First-principles data

Within r2SCAN+D4, AsI3 (R-3) is found to have a lattice constant a of 7.238 angstrom and a c-axis lattice parameter of 20.978 angstrom. Experimentally, it has a = 7.208, c = 21.415 Å (rhombohedral molecular, 300 K, hexagonal setting, synchrotron powder XRD).
monoclinic cadmium tetraphosphide (P21/c) was studied in OFR2, where its lattice constant a equals 5.249 angstrom, its cell length b equals 5.146 angstrom, its c-axis lattice parameter equals 7.626 angstrom and its lattice angle β equals 99.18 deg. When it is measured, a = 5.27, b = 5.19, c = 7.66 Å (X-ray diffraction, on the paper's own axes).
Ti2AlN (P63/mmc) was studied in r2SCAN0, where its lattice constant a equals 2.953 angstrom and its c-axis lattice parameter equals 13.547 angstrom. Measurements on it find a = 2.989, c = 13.614 Å (211 MAX phase).
Within B3LYP, trigonal Ni31Si12 (P321) is found to have a lattice constant a of 6.656 angstrom and a c-axis lattice parameter of 12.439 angstrom. In the lab, it shows a = 6.671, c = 12.288 Å (hexagonal, X-ray diffraction).
BaV6O11 (P63/mmc) was studied in HSEsol, where its lattice constant a equals 5.776 angstrom and its c-axis lattice parameter equals 13.159 angstrom.
chalcopyrite CdGeAs2 (I-42d) was studied in DFT (PBEsol), where its lattice constant a equals 5.950 angstrom and its c-axis lattice parameter equals 11.293 angstrom. In experiments on CdGeAs2 (I-42d), a = 5.942 Å (chalcopyrite, X-ray diffraction).
Within revPBE, C15 yttrium dialuminide is found to have a lattice constant a of 7.922 angstrom. Experiment gives YAl2 (Fd-3m) a = 7.86 Å (MgCu2 type (C15)).
Within B3LYP, monoclinic sodium aluminum hexafluoride (P21/c) is found to have a lattice constant a of 5.426 angstrom, a cell length b of 5.631 angstrom, a c-axis lattice parameter of 9.506 angstrom and a lattice angle β of 124.61 deg. Experimentally, it has a = 5.392, b = 5.601, c = 7.756 Å (monoclinic alpha phase, powder, 5 K, P21/n setting, neutron diffraction, on the paper's own axes).
TbScO3 (Pnma) was studied in PBE+D3, where its lattice constant a equals 5.729 angstrom, its cell length b equals 7.915 angstrom and its c-axis lattice parameter equals 5.435 angstrom. Measurements on it find a = 5.723 Å (Pbnm b, on the paper's own axes).
Within RPBE, K4Ge(P2S6)2 (C2/c) (remark: it relaxed far from the starting structure) is found to have a lattice constant a of 14.104 angstrom, a cell length b of 8.497 angstrom, a c-axis lattice parameter of 25.138 angstrom and a lattice angle β of 105.86 deg.
monoclinic BaSm2Ti4O12 (Pm) was studied in revPBE, where its lattice constant a equals 12.384 angstrom, its cell length b equals 7.698 angstrom, its c-axis lattice parameter equals 23.228 angstrom and its lattice angle β equals 91.03 deg.
Within rVV10, Tl3CuNb2Se12 (P21/c) is found to have a lattice constant a of 9.615 angstrom, a cell length b of 13.432 angstrom, a c-axis lattice parameter of 17.258 angstrom and a lattice angle β of 117.31 deg.
Within vdW-DF3-opt2, Rb2ZrF6 (P-3m1) is found to have a lattice constant a of 6.099 angstrom and a c-axis lattice parameter of 4.746 angstrom. Experiment gives it a = 6.16, c = 4.82 Å (diffraction).
Within r2SCAN meta-GGA, orthorhombic Ba4B11O20F (Cmc21) is found to have a lattice constant a of 18.843 angstrom, a cell length b of 10.728 angstrom and a c-axis lattice parameter of 8.652 angstrom. Experimentally, Ba4B11O20F (Cmc21) has a = 18.811, b = 10.715, c = 8.603 Å (296 K, diffraction, on the paper's own axes).
monoclinic iodine(I) chloride (P21/c) was studied in HSE06+D3, where its lattice constant a equals 11.904 angstrom, its cell length b equals 4.294 angstrom, its c-axis lattice parameter equals 11.622 angstrom and its lattice angle β equals 116.59 deg.
cubic CdSc2S4 (Fd-3m) was studied in RPBE, where its lattice constant a equals 10.942 angstrom. Experimentally, it has a = 10.733 Å (spinel).